First-principles data

monoclinic AsSeBr (P2_1/m) by r²SCAN+rVV10 → monolayer EA 4.62 eV, vertical distance between the top and bottom atoms of a layer 3.66 Å, basal spacing of the crystal 6.36 Å, distance of closest approach between atoms of different layers 3.71 Å
monoclinic Ga2Ge2O7 (100) (P2_1/c), top layer O, then Ga, from the bulk band edges by hybrid DFT (HSE06) → E_vac − E_CBM 5.3 eV
Sr2ScGaO5 (Ima2), Sr vacancy, in the growth that favours it most by r²SCAN with HSE06 band edges (remark: further charges may be stable) → defect formation energy ΔH_D,q (q = +2, E_F = E_V) 3.72 eV, defect formation energy ΔH_D,q (q = 0, E_F = E_V) 4.09 eV, defect formation energy ΔH_D,q (q = -1, E_F = E_V) 4.34 eV, defect formation energy ΔH_D,q (q = -2, E_F = E_V) 5.40 eV
tetragonal HfTi4Bi4 (310) (I4/m), top layer Bi, then Ti, Bi and Ti by DFT (r2SCAN) → work function 4.0 eV
monoclinic ordered Sc0.25Al0.75N (Cm), V_{N}, 2a site at (0.3, 0, 0.29) by r²SCAN with HSE06 band edges (remark: further charges may be stable) → (2+/3+) defect level above the top of the valence band 1.48 eV, (2+/3+) defect level below the bottom of the conduction band 3.54 eV, (1+/2+) defect level above the top of the valence band 1.93 eV, (1+/2+) defect level below the bottom of the conduction band 3.10 eV, (0/1+) defect level above the top of the valence band 3.93 eV, (0/1+) defect level below the bottom of the conduction band 1.10 eV
CsHoCdTe3 (Cmcm), self-trapped hole by r²SCAN+rVV10 (remark: no self-trapped carrier was found) → polaron binding energy 0.00 eV
kesterite AgCuZnSnSe4, Sr_{Ag} by DD-RSH-CAM → (0/1+) defect level above the top of the valence band 1.06 eV, (0/1+) defect level below the bottom of the conduction band 0.00 eV
rock-salt LaSe (Fm-3m), neutral Se vacancy, Se-rich by r²SCAN+rVV10 → E_form 5.2 eV
zinc-blende InP (F-43m), (110) surface, ending in InP over InP, from the bulk band edges by r²SCAN+rVV10 → E_vac − E_VBM 5.4 eV [expt.: ionisation energy 5.69 eV ((110) face, photoelectric threshold)]
orthorhombic La2Zn2O5 (Pnma), V_{Zn}, 4c position, (x, y, z) = (0.04, 0.25, 0.95) by r²SCAN with HSE06 band edges → (1−/0) defect level above the top of the valence band 0.02 eV, (1−/0) defect level below the bottom of the conduction band 3.38 eV, (2−/1−) defect level above the top of the valence band 0.09 eV, (2−/1−) defect level below the bottom of the conduction band 3.31 eV
anti-ThCr2Si2-type Gd2BiO2 (101), top layer a half layer of Bi, then O by DFT (r2SCAN) → magnetization integrated within the sphere around each topmost Gd atom 6.81 μB
monoclinic K4B10O15(OH)4 (C2/c), V_{O}, Wyckoff position 8f (0.02, 0.21, 0.63), at the chemical potential limit most favorable to the defect by r²SCAN with HSE06 band edges (remark: further charges may be stable) → formation energy with the Fermi level at midgap 3.43 eV